Simulation summary

[r²SCAN+D4] Sb (P6_3/mmc): atomic volume = 29 Å³/atom [measured: volume = 25.11 Å³/atom (diffraction)]
[CHGNet 0.3.0 (machine-learned potential)] O3-ScNaO2: atomic volume = 12 Å³/atom [measured: volume = 11.77 Å³/atom (diffraction)]
[PET-OMat-S (machine-learned potential)] NbScAs2 (P-6m2), P = 7.5 GPa: atomic volume = 18 Å³/atom
[PBEsol] NbScCa2O6 (Pmm2): atomic volume = 13 Å³/atom
[PBEsol] CrTeO6 (P4mm): atomic volume = 13 Å³/atom
[PBEsol] Re7Mo3 (P3m1): atomic volume = 15 Å³/atom
[PBEsol] InAgSb2 (P-6m2): atomic volume = 26 Å³/atom
[PBEsol] wurtzite GaN (P63mc), -2% uniaxial strain along [0001]: atomic volume = 11 Å³/atom [measured: unstrained GaN (P63mc): volume = 11.52 Å³/atom (diffraction)]
[PET-MAD-S 1.6 (machine-learned potential)] Hf2Ba2P3Cl3 (P-6m2): atomic volume = 26 Å³/atom
[PBEsol] Co3Y (R-3m), (0001) biaxial strain, ε = -2.4%: atomic volume = 13 Å³/atom [measured: unstrained Co3Y (R-3m): volume = 14.77 Å³/atom (diffraction)]
[MACE-MPA-0 (machine-learned potential)] InPt5As (P4/mmm), (100) biaxial strain, ε = +1%: atomic volume = 17 Å³/atom
[r2SCAN] Sr3Hf2ZrO9 (P4/mmm), +1.5% biaxial strain in the (001) plane: atomic volume = 14 Å³/atom
[PET-OMAD-S+D3(BJ) (machine-learned potential)] Mg3ZnO4 (Pm-3m): atomic volume = 9 Å³/atom
[Stillinger-Weber (force field)] ZnCd4S3Se2 (R3m), (0001) biaxial strain, ε = +0.8%: atomic volume = 25 Å³/atom
[PBE] HgAg2O2 (I4/mmm): atomic volume = 17 Å³/atom [measured: HgAg2O2 (P43212): volume = 16.05 Å³/atom (diffraction)]
[PBE] Sn3Se2Te (P-3m1): atomic volume = 29 Å³/atom
[PBEsol] Mo2Rh3 (P-3m1): atomic volume = 14 Å³/atom
[PET-MAD-S 1.6 (machine-learned potential)] TaSiC2 (P3m1): atomic volume = 12 Å³/atom
[GFN1-xTB (tight binding)] Ti2CN (R-3m): atomic volume = 10 Å³/atom
[PBE+U] MnSrOF4 (Fdd2): atomic volume = 14 Å³/atom
[EAM (force field)] hcp Cu: atomic volume = 12 Å³/atom [measured: Cu (Fm-3m): volume = 11.60 Å³/atom (diffraction)]
[MACE-MPA-0+D3(BJ) (machine-learned potential)] AlGaIn2O6 (P-6m2), uniaxial strain ∥ [0001]: +0.8%: atomic volume = 11 Å³/atom
[PBEsol] Al7N2P3As2 (Imm2), uniaxial strain ∥ [001]: +1%: atomic volume = 18 Å³/atom
[r²SCAN+D3(BJ)] CuSe (P6_3mc): atomic volume = 20 Å³/atom [measured: CuSe (P63/mmc): volume = 19.31 Å³/atom (diffraction)]
[rev-vdW-DF2] HgSSe4 (Pmn2_1): atomic volume = 32 Å³/atom
[GFN1-xTB (tight binding)] Al2Ga2BP5 (R3m): atomic volume = 20 Å³/atom
[PBEsol] LuScMn2O6 (P-3m1): atomic volume = 11 Å³/atom
[PET-OMAD-S (machine-learned potential)] VGe2Sb (R3m): atomic volume = 19 Å³/atom
[PBEsol] SnMgPr2O6 (P4/mmm), P = 10 GPa: atomic volume = 12 Å³/atom
[PBE] AlYO3 (R-3c): atomic volume = 10 Å³/atom [measured: AlYO3 (P63/mmc): volume = 12.34 Å³/atom (diffraction)]
[PBE] PbZrO3 (Pnma): atomic volume = 14 Å³/atom [measured: PbZrO3 (Pbam): volume = 14.27 Å³/atom (100 K, diffraction)]
[PBE] SnPbCs2I6 (P4/mmm): atomic volume = 51 Å³/atom